Computed values

Task: estimate the GGA-PBEsol result for ZnNiZr2Ge2 (Immm) (-2.4% biaxial strain in the (010) plane, other dimensions held).
Answer: density of states within about 0.2 eV of the Fermi level 0.413 states/eV per atom, energy relative to the unstrained cell 21.66 meV/atom and mean in-plane stress, positive in tension -9.346 GPa

Q: What does r²SCAN give for Hf2ZrTiO8 (C222)?
A: The calculated smallest direct gap is 3.434 eV.

Task: estimate the PET-OMat-S (machine-learned potential) result for Au3RbSe2 (P-3m1) (+2.4% biaxial strain in the (0001) plane).
Answer: volume 32.8 Å³ per atom
Experimentally, unstrained Au3RbSe2 (P-3m1) has a volume of 28.17 Å³/atom (diffraction).

Q: What does PBE+D3(BJ) give for ReMoS3Te (P3m1)?
A: The lattice constant a is 3.286 Å, the lattice constant c is 12.21 Å, the density is 7.355 g/cm³ and the mean distance to the nearest neighbour is 2.451 Å.

Task: estimate the GGA-PBE result for PbRuBa2O6 (P4/mmm) (+3.6% uniaxial strain along [100]).
Answer: largest spin moment on one atom 1.835 μB

Task: estimate the GGA-PBEsol result for ordered Ta0.5Nb0.5N (P-6) (-1.5% biaxial strain in the (0001) plane, other dimensions held) (remark: doubtful).
Answer: density of states within about 0.4 eV of the Fermi level 0.129 states/eV per atom

Q: What does r²SCAN give for Hf2SrBaO6 (P4/mmm) (-1% uniaxial strain along [110]) (remark: doubtful)?
A: The hole mass (harmonic mean over directions) is 1.258 m_e.

Task: estimate the GGA-PBEsol result for Ti4CN3 (R-3m) (+1.5% biaxial strain in the (0001) plane).
Answer: lattice constant a 3.033 Å, lattice constant c 29.06 Å, density 5.282 g/cm³, mean distance to the nearest neighbour 2.123 Å, shortest distance from N to its first shell of neighbours 2.119 Å and longest distance from N to its first shell of neighbours 2.148 Å

Task: estimate the GGA-PBEsol result for YGa2 (P6/mmm).
Answer: lattice constant a 4.161 Å, lattice constant c 4.045 Å, density 6.251 g/cm³ and mean distance to the nearest neighbour 2.648 Å
In experiments on it, a = 4.197, c = 4.094 Å (polycrystal, powder X-ray diffraction).

Task: estimate the GGA-PBEsol result for PtMoSi (P-62m) (at 3 GPa).
Answer: volume 14.3 Å³ per atom

Q: What does PET-OMAD-S (machine-learned potential) give for ZnSiPAs (P3m1)?
A: The bulk modulus is 70 GPa.

Q: What does MS2 give for ZnPtY (I4mm) (+2.25% shear strain between [001] and [100])?
A: The density of states within about 0.2 eV of the Fermi level is 0.430 states/eV per atom and the mean Fermi velocity is 5.261 10⁵ m/s.

Q: What does r²SCAN give for CoLiF4 (P21/c) (-3% uniaxial strain along [100]) (remark: not the ground state)?
A: The largest spin moment on one atom is 3.050 μB, the energy relative to the unstrained cell is 1.894 meV/atom and the uniaxial stress, positive in tension is -1.988 GPa.
In experiments on CoLiF4 (P21/c), the ordered moment is 3.62 μB (for Co, at 2 K, by neutron diffraction, on a powder).

Task: estimate the PET-MAD-S 1.6 (machine-learned potential) result for α-quartz SiO2 (P3221).
Answer: volume 12.7 Å³ per atom
In the lab, it shows a volume of 12.58 Å³/atom (298 K, diffraction).

Task: estimate the GGA-PBEsol result for MnFe2 (P-3m1) (-1% biaxial strain in the (0001) plane).
Answer: density of states within about 0.2 eV of the Fermi level 1.173 states/eV per atom, spin polarisation near the Fermi level 51.52 %, largest spin moment on one atom 2.070 μB and mean in-plane stress, positive in tension -5.437 GPa

Task: estimate the PET-OMat-S (machine-learned potential) result for CuRuMo2 (P4mm).
Answer: volume 14.4 Å³ per atom

Task: estimate the AM05 result for Cs2InBiF6 (Fm-3m).
Answer: hole mass (harmonic mean over directions) 0.346 m_e

Task: estimate the GLLB-SC result for Zr3SiO8 (P-43m) (+3.6% uniaxial strain along [110]).
Answer: mean electron effective mass 2.78 electron masses

Task: estimate the PET-OMAD-S (machine-learned potential) result for NbNaS2 (P63/mmc) (+1.5% biaxial strain in the (10-10) plane).
Answer: lowest optical phonon at the zone centre (negative if imaginary) 47.87 cm⁻¹

Task: estimate the GFN1-xTB (tight binding) result for Si4GeSn3 (P2) (-3% biaxial strain in the (001) plane).
Answer: volume 24.0 Å³ per atom

Task: estimate the DFT-LDA result for 2H-InAs (-0.5% biaxial strain in the (11-20) plane).
Answer: lowest optical phonon at the zone centre (negative if imaginary) 37.82 cm⁻¹

Task: estimate the GFN1-xTB (tight binding) result for zinc-blende GaP (F-43m) (+1.6% biaxial strain in the (001) plane) (remark: without LO-TO splitting).
Answer: highest zone-center phonon frequency 293 cm⁻¹
Measurements on unstrained GaP (zinc blende, F-43m) find a highest zone-centre phonon of 367 cm⁻¹ (Raman spectroscopy).

Q: What does GGA-PBEsol give for Ge2Bi2Te5 (Cm) (+0.75% uniaxial strain along [100])?
A: The volume is 31.3 Å³ per atom.

Q: What does rev-vdW-DF2 give for WReSe4 (P-6m2)?
A: The volume is 20.4 Å³ per atom.

Q: What does r²SCAN give for HfNbRe2 (C2/m) (on the lattice of TaNbRe2)?
A: The mean distance to the nearest neighbour is 2.742 Å and the mean distance from the Hf site to its 8 nearest neighbours is 2.758 Å.

Task: estimate the HSE result for a freestanding sheet of GeSSe (remark: doubtful).
Answer: ionization potential 6.30 eV

Q: What does GGA-PBEsol give for Ni2Rh (P-3m1) (remark: without LO-TO splitting)?
A: The highest zone-center phonon frequency is 282 cm⁻¹.

Q: What does GGA-PBE give for a freestanding sheet of InTe (on the lattice of InSe)?
A: The ionization potential is 4.99 eV.

Task: estimate the GGA-PBE result for AgCuAl (Imm2).
Answer: formation energy -0.10 eV per atom

Task: estimate the GGA-PBE result for InGaO3 (R-3) (remark: without LO-TO splitting).
Answer: highest zone-center phonon frequency 610 cm⁻¹

Task: estimate the GFN1-xTB (tight binding) result for R8 Ge (R-3) (+3% biaxial strain in the (0001) plane, other dimensions held).
Answer: density of states within about 0.2 eV of the Fermi level 0.098 states/eV per atom, energy relative to the unstrained cell 17.34 meV/atom and mean in-plane stress, positive in tension 3.658 GPa

Q: What does GGA-PBEsol give for ScAlO3 (R32)?
A: The density is 3.968 g/cm³, the mean distance to the nearest neighbour is 1.956 Å, the lattice constant a is 5.063 Å, the lattice constant c is 13.56 Å and the mean distance from the Sc site to its 6 nearest neighbours is 2.102 Å.
Measurements on ScAlO3 (perovskite, Pnma) find a density of 4.28 g/cm³.